First-principles data

WMoS2Se2 (P-6m2) by optB88-vdW => G_VRH 34.31 GPa, Hill Young's modulus EH 84.42 GPa, C11 197.3 GPa, C12 47.45 GPa, C13 11.36 GPa
titanium orthosilicate (TiSiO₄) (Pnc2, No. 30), biaxial ε∥ = -3%, (001) plane by r²SCAN => calculated smallest direct gap 3.293 eV
elpasolite Cs2NaBiF6 (Fm-3m) by DFT-LDA => volume 17.8 Å^3/atom [observed: volume 19.40 Å³/atom (diffraction)]
Ga₃Al₂P₄As (Cm, No. 8) by GGA-PBEsol => lattice parameter a 12.89 Å, lattice constant b 3.887 Å, unit cell dimension c 9.514 Å, density ρ 3.700 g cm⁻³, average nearest-neighbour interatomic distance 2.367 Å, β (conventional cell) 119.5 degrees
magnesium sulphide (MgS) (P6₃mc, No. 186) by r²SCAN => density ρ 2.073 g cm⁻³, average nearest-neighbour interatomic distance 2.446 Å, lattice parameter a 4.008 Å, unit cell dimension c 12.98 Å, average distance from the Mg site to its 4 nearest neighbors 2.448 Å [observed: MgS (cubic, Fm-3m): density 2.68 g/cm³ (theoretical density)]
MoSn₂ (P6₄22, No. 181) by GGA-PBE => calculated smallest direct gap 0.312 eV
Ti3SiO8 (P2/m), -1.2% biaxial strain in the (001) plane by GFN1-xTB (tight binding) => me* 1.53 mₑ
Al₃NSb₂ (P3m1, No. 156) by PET-OMat-S (machine-learned potential) => volume 23.2 Å^3/atom
indium monobromide (InBr), sheet by RPBE => calculated band gap 2.54 eV
CoCuSbP (P3m1, No. 156), biaxial ε∥ = -1%, (112̄0) plane by GGA-PBE => ε⊥ (normal to the (112̄0) plane) 1.053 %
PbAl₂HfO₆ (R32, No. 155) by DFT-LDA => formation enthalpy -3.00 eV atom⁻¹
LaGaAl2O6 (R3) by MACE-MPA-0+D3(BJ) (machine-learned potential) => formation enthalpy -2.97 eV atom⁻¹
TlAlO₂ (Fd3̄m, No. 227) by GLLB-SC => calculated band gap 4.67 eV
Pt4GeSi3 (Pm), -1.2% biaxial strain in the (100) plane by DFT-LDA => DOS within ~0.2 eV of EF 0.240 states/eV per atom, strain energy per atom 3.785 meV atom⁻¹, average in-plane stress (tensile positive) -3.216 GPa
WGeSi (I4mm, No. 107), P = 12 GPa by r2SCAN+SOC => DOS within ~0.2 eV of EF 0.085 states/eV per atom
TaNbO₅ (Pm, No. 6), P = 4 GPa by DFT-LDA (remark: doubtful) => shortest Ta–neighbor distance in the first coordination shell 1.893 Å